Simulation summary

CoGaB2O6 (R-3), spins alternating (0001) planes by SOGGA11 (remark: doubtful: it includes the strain energy of another functional's geometry) => energy relative to the ferromagnetic start -799.1 meV per Co atom
cubic Co2NbGe (No. 225) by RPA@PBEsol (remark: doubtful: it includes the strain energy of another functional's geometry) => energy of formation -0.17 eV per atom
triclinic C4H20B4F2N2O6 (No. 2), at 3 GPa by rev-vdW-DF2 (remark: doubtful) => hole mass (harmonic mean over directions) 5.376 m_e
hexagonal molybdenum trioxide (No. 173) by DFT-HSE06 => calculated smallest direct gap 3.833 eV [experiment: MoO3 (orthorhombic alpha-MoO3, Pnma): smallest direct gap = 3.2 eV (nanostructure, diffuse reflectance spectroscopy)]